{"compound": "Sr4NiPtZn2N2", "space_group": "I4/mmm, no. 139", "method": "r²SCAN", "volumetric mass density [g cm⁻³]": 5.809, "avg. NN distance r_NN [Å]": 2.465, "a [Å]": 7.661, "unit-cell parameter c [Å]": 7.434, "Ni–neighbour distance averaged over the 2 closest atoms [Å]": 1.762, "Pt–neighbour distance averaged over the 2 closest atoms [Å]": 1.955}
{"compound": "MgCd2O3", "space_group": "P-3m1, no. 164", "system": "(0001) in-plane biaxial strain of +1.5%, no out-of-plane cell relaxation", "method": "HSE06", "calculated direct gap E_g,dir [eV]": 1.969}
{"compound": "CuGe4SSe4", "space_group": "R3m, no. 160", "method": "PET-OMat-S (machine-learned potential)", "modulus of rigidity (Hill average) [GPa]": 7.14, "VRH Young's modulus [GPa]": 19.68, "stiffness matrix element C11 [GPa]": 80.87, "stiffness matrix element C12 [GPa]": 37.99, "stiffness matrix element C13 [GPa]": 15.75, "stiffness matrix element C33 [GPa]": 18.46}
{"compound": "Cd4Hg2S3TeSe2", "space_group": "Cm, no. 8", "system": "(001) biaxial strain, ε = -1.2%", "method": "r²SCAN", "atomic volume [A^3/atom]": 28}
{"compound": "Mo2RhPt", "space_group": "Pmmm", "method": "PET-MAD-S 1.6 (machine-learned potential)", "B_0 [GPa]": 240}
{"compound": "Cu2ZnSiSe2Te2", "space_group": "Fmm2, no. 42", "system": "-2% axial strain in the [001] direction", "method": "HSE06", "atomic volume [A^3/atom]": 24}
{"compound": "Pd2AgAs", "space_group": "Fm-3m, no. 225", "method": "GAM", "remark": "without LO-TO splitting", "highest optical phonon frequency at Γ [1/cm]": 178}
{"compound": "wolframite-type NiMoO4", "space_group": "P2/c", "system": "-2% biaxial strain in the (010) plane", "method": "MACE-MPA-0 (machine-learned potential)", "remark": "not the ground state; without LO-TO splitting", "highest optical phonon frequency at Γ [1/cm]": 823, "measured": "unstrained NiMoO4 (P2/c): highest zone-centre phonon 852 cm⁻¹ (polycrystal, 295 K, Raman spectroscopy)"}
{"compound": "CaMoSe4", "space_group": "I4_1/a, no. 88", "system": "in the unit cell of SrMoSe4", "method": "MN12-SX", "calculated E_gap [eV]": 1.0}
{"compound": "ordered Co5Si0.5Ge0.5", "space_group": "Imm2, no. 44", "method": "N12", "atomic volume [A^3/atom]": 11}
{"compound": "HfPtO4", "space_group": "I4_1md, no. 109", "system": "in the unit cell of GePtO4", "method": "HSE06", "calculated direct gap E_g,dir [eV]": 3.437}
{"compound": "LuInO3", "space_group": "P21/m", "method": "r²SCAN", "static relative permittivity": 9}
{"compound": "ScAgSe2", "space_group": "R3m", "method": "r²SCAN", "static relative permittivity": 17}
{"compound": "In2S3", "space_group": "R-3c, no. 167", "system": "strained +1.5% in shear between [0001] and [1-100]", "method": "HSE06", "calculated direct gap E_g,dir [eV]": 1.688, "strain-induced change in total energy [meV/atom]": 0.328, "shear stress [GPa]": 0.315, "measured": "unstrained In2S3 (β, I41/amd): smallest direct gap 2.03 eV (300 K, optical)"}
{"compound": "SrPt2Al9", "space_group": "P6/mmm, no. 191", "method": "GGA-PBEsol", "B_0 [GPa]": 87}
{"compound": "SrGaB2O6", "space_group": "R-3, no. 148", "system": "(0001) in-plane biaxial strain of +1%, no out-of-plane cell relaxation", "method": "HSE06", "DOS within ~0.2 eV of E_F [states/eV per atom]": 0.587, "strain-induced change in total energy [meV/atom]": 2.241, "half-trace of the in-plane stress tensor (compression negative) [GPa]": 2.930}
{"compound": "WMoN", "space_group": "P2/m, no. 10", "method": "r²SCAN", "DOS within ~0.2 eV of E_F [states/eV per atom]": 0.526, "free-carrier plasma energy averaged over all directions [eV]": 4.367, "orientation-averaged ρλ product [10⁻¹⁶ Ω m²]": 11.36}
{"compound": "Ti2V3C4", "space_group": "C2/m", "method": "HISS", "DOS within ~0.2 eV of E_F [states/eV per atom]": 0.284}
{"compound": "RuPdSi2", "space_group": "Pmc2_1, no. 26", "method": "GGA-PBEsol", "atomic volume [A^3/atom]": 14}
{"compound": "Zn3HgW2O8", "space_group": "P1", "system": "+2.4% uniaxial strain along [001], other dimensions held", "method": "r²SCAN", "lowest zone-center optical phonon frequency (negative if imaginary) [1/cm]": 29.50, "average high-frequency dielectric constant": 5.983, "n_∞ (orientational average)": 2.446}
{"compound": "RuNiAgAl2", "space_group": "I4mm, no. 107", "system": "(001) biaxial strain, ε = +2.25%", "method": "r2SCAN+rVV10", "strain-induced change in total energy [meV/atom]": 10.67, "half-trace of the in-plane stress tensor (compression negative) [GPa]": 5.594}
{"compound": "GeO2", "space_group": "I4_1/amd, no. 141", "method": "GGA-PBEsol", "calculated direct gap E_g,dir [eV]": 2.905, "measured": "GeO2 (rutile, P42/mnm): band gap 4.68 eV (10 K, optical absorption)"}
{"compound": "ordered In0.25Ga0.5Al0.25Sb", "space_group": "P-42m, no. 111", "system": "(001) biaxial strain, ε = +1%", "method": "evGW@r2SCAN", "calculated direct gap E_g,dir [eV]": 0.762}
{"compound": "Ta3In", "space_group": "P4/mmm, no. 123", "system": "(100) biaxial strain, ε = -1.2%", "method": "HSE06", "DOS within ~0.2 eV of E_F [states/eV per atom]": 0.430, "mean Fermi speed [10⁵ m/s]": 4.238, "strain-induced change in total energy [meV/atom]": 3.561, "half-trace of the in-plane stress tensor (compression negative) [GPa]": -2.800}
{"compound": "PbSi3C3Sn", "space_group": "Pm, no. 6", "system": "(001) biaxial strain, ε = +1%", "method": "GGA-PBEsol", "DOS within ~0.2 eV of E_F [states/eV per atom]": 0.282, "strain-induced change in total energy [meV/atom]": 2.102, "half-trace of the in-plane stress tensor (compression negative) [GPa]": 2.079}
{"compound": "La4RuZn", "space_group": "Cmmm, no. 65", "method": "PET-OMat-S (machine-learned potential)", "atomic volume [A^3/atom]": 36}
{"compound": "Ti4Mo4C3N", "space_group": "I4mm, no. 107", "method": "MACE-MPA-0 (machine-learned potential)", "atomic volume [A^3/atom]": 12}
{"compound": "MgPdCuGa", "space_group": "F-43m, no. 216", "system": "in the unit cell of MgPdCuSi", "method": "LDA", "calculated E_gap [eV]": 0.0}
{"compound": "Ti2BC", "space_group": "Amm2", "method": "PET-MAD-S 1.6 (machine-learned potential)", "atomic volume [A^3/atom]": 10}
{"compound": "Ta2NiAl3", "space_group": "P6_3/mmc, no. 194", "method": "r2SCAN+rVV10", "ΔE_f [eV/atom]": -0.5}
{"compound": "CsCO3", "space_group": "R-3c", "method": "SevenNet-0 (machine-learned potential)", "lowest zone-center optical phonon frequency (negative if imaginary) [1/cm]": 36.28}
{"compound": "delafossite CuInO2", "space_group": "R-3m", "method": "r²SCAN", "atomic volume [A^3/atom]": 14, "measured": "volume 13.60 Å³/atom (diffraction)"}